According to r2SCAN+D3(BJ)-ATM, cubic Ca2VO4 in Fd-3m, No. 227 has a largest spin moment on one atom of 0.835 μB.
At the AM05 level, SrMoF6 in P312 (+1.6% biaxial strain in the (11-20) plane) shows a largest spin moment on one atom of 1.635 μB, an energy relative to the unstrained cell of 0.768 meV/atom and a mean in-plane stress, positive in tension of 0.513 GPa.
At the HSE06 level, cubic VInF3 in Pm-3m, No. 221 shows a largest spin moment on one atom of 2.453 μB.
At the WC level, CaInVF6 in P312 (-2.25% uniaxial strain along [0001]) shows a largest spin moment on one atom of 1.809 μB.
According to WC, monoclinic Sr3VO4 in P2/c, No. 13 has a largest spin moment on one atom of 2.153 μB.
At the optB88-vdW+U level, monoclinic NiGa2S4 in C2/m, No. 12 (-4.5% [010] uniaxial strain, lateral dimensions fixed) shows a largest spin moment on one atom of 1.561 μB.
According to rSCAN, cubic ScNiBi in F-43m, No. 216 (at the lattice parameters of YNiBi) has a largest spin moment on one atom of 0.000 μB.
At the HSE06 level, rhombohedral Eu3MgSe2Te2 in R3m, No. 160 shows a largest spin moment on one atom of 6.942 μB.
According to AM05+SOC, rhombohedral MgMnO3 in R-3, No. 148 (remark: not the ground state) has a largest spin moment on one atom of 2.759 μB and a largest orbital moment on one atom, in size of 0.020 μB. As measured, MgMnO3 (R-3) has an ordered moment of 2.527 μB (for Mn, 3 K, powder neutron diffraction).
At the r²SCAN level, hexagonal MoVTe4 in P-6m2, No. 187 (-4.5% [1-100] uniaxial strain, lateral dimensions fixed) shows a largest spin moment on one atom of 1.164 μB.
According to r²SCAN, tetragonal La2FeAlO6 in I4/m, No. 87 ((001)-plane biaxial strain: -1.5%) (remark: not the ground state) has a largest spin moment on one atom of 4.024 μB and a mean in-plane stress, positive in tension of -5.233 GPa.
At the r²SCAN level, rhombohedral InFeB2O6 in R-3, No. 148 (+2% [11-20] uniaxial strain, lateral dimensions fixed) (remark: not the ground state) shows a largest spin moment on one atom of 4.135 μB, an energy relative to the unstrained cell of 4.311 meV/atom and a uniaxial stress, positive in tension of 6.955 GPa.
According to AM05+U, BaNi4O8 in R-3m has a largest spin moment on one atom of 1.743 μB.
According to r2SCAN+SOC, B19 TiAu in Pmma, No. 51 ((001)-plane biaxial strain: +1.5%) has a largest spin moment on one atom of 0.904 μB and a largest orbital moment on one atom, in size of 0.004 μB. Experimentally, unstrained TiAu (orthorhombic Pmma) has an ordered moment of 0.15 μB (for Ti, neutron diffraction).
At the AM05+SOC level, hexagonal TiBiSe2 in P-6m2, No. 187 shows a largest spin moment on one atom of 0.416 μB and a largest orbital moment on one atom, in size of 0.031 μB.
At the LDA level, orthorhombic MnTe in Cmc21, No. 36 (+0.8% strain applied along the [100] axis) shows a largest spin moment on one atom of 4.476 μB. Measurements on unstrained MnTe (NiAs type, P63/mmc) find an ordered moment of 5 μB (for Mn).
At the HISS level, Mn5HgS2Te4 in P3m1 (on the lattice of Cd5HgS2Te4) shows a largest spin moment on one atom of 4.765 μB.
At the AM05 level, tetragonal CaOsO4 in I41/a, No. 88 shows a largest spin moment on one atom of 0.582 μB.
According to mBEEF, monoclinic AgMnO2 in C2/m, No. 12 (under biaxial strain of +2% in the (100) plane, other dimensions fixed) (remark: not the ground state) has a largest spin moment on one atom of 3.772 μB.
At the WC level, trigonal Li3CeBi2 in P-3m1, No. 164 shows a largest spin moment on one atom of 0.951 μB.
At the LDA level, hexagonal Cd2MnS3 in P63mc, No. 186 (at the lattice parameters of Cd2ZnS3) shows a largest spin moment on one atom of 4.167 μB.
According to HSE06, beta-Co2As2O7 in C2/m, No. 12 (at 15 GPa) has a largest spin moment on one atom of 2.681 μB.
According to LDA, trigonal RbNiAsF6 in P3, No. 143 has a largest spin moment on one atom of 1.645 μB.
At the r²SCAN level, rhombohedral PbSc2RuO6 in R3, No. 146 ((0001)-plane biaxial strain: +1%) shows a largest spin moment on one atom of 1.285 μB, an energy relative to the unstrained cell of 2.011 meV/atom and a mean in-plane stress, positive in tension of 2.568 GPa.
At the MS1 level, Mn2STe in Pmn21 (at 1.5 GPa) shows a largest spin moment on one atom of 4.496 μB.
At the HSE12s level, 1T-VTe2 in P-3m1, No. 164 (shear strain of +2.25% between the [1-100] and [11-20] directions) shows a largest spin moment on one atom of 1.970 μB.
According to vdW-DF-cx, monoclinic Rb4RuO4 in C2/m, No. 12 has a largest spin moment on one atom of 1.234 μB.
At the TM level, rhombohedral BiFeO3 (-1% strain applied along the [0001] axis) shows a largest spin moment on one atom of 3.758 μB, an energy relative to the unstrained cell of 0.644 meV/atom and a uniaxial stress, positive in tension of -1.329 GPa. When BiFeO3 (R3c) is measured, the ordered moment is 3.9 μB (for Fe, give or take 0.2, including the spin that spreads onto neighbouring oxygen, at 5 K, by inelastic neutron scattering, on a single crystal).
According to r2SCAN+rVV10, monoclinic BaSr2NiO4 in C2/c, No. 15 has a largest spin moment on one atom of 1.379 μB.
According to vdW-DF-C09, NaMgCuF6 in P312 has a largest spin moment on one atom of 1.029 μB.
According to LDA, monoclinic Sc2V2O7 in C2/m, No. 12 has a largest spin moment on one atom of 0.696 μB.
At the MS1 level, triclinic FeC2N2S2 in P-1, No. 2 shows a largest spin moment on one atom of 3.448 μB. Experimentally, FeC2N2S2 (C2/m) has an ordered moment of 4.95 μB (for Fe, 10 K, neutron powder diffraction).